Calculated properties

* tetragonal Al₃Mn₄V₂ (I4/mmm, tetragonal): r2SCAN meta-GGA average volume per atom 13.8 Å³/atom
* monoclinic WTi₁₅Si₁₆ (Cm, monoclinic): r2SCAN meta-GGA average volume per atom 14.7 Å³/atom
* monoclinic MoSnO₂ (C2/m, monoclinic): HSE06+D3 average volume per atom 14.2 Å³/atom
* MgPd3P16F48 (F-43m): r²SCAN+rVV10 average volume per atom 16.0 Å³/atom
* Na5Y4Si4O16F (I-4): r2SCAN meta-GGA average volume per atom 12.0 Å³/atom
* tetragonal Al₂CoMn (P4/mmm, tetragonal): r2SCAN meta-GGA average volume per atom 12.4 Å³/atom
* tetragonal Sn₈Be₇MgAs₁₆ (I-4, tetragonal): r²SCANh average volume per atom 22.7 Å³/atom
* Lu2Te5O13 (P-1): r²SCAN+D4 average volume per atom 14.8 Å³/atom; vs measured: volume = 14.93 Å³/atom (diffraction)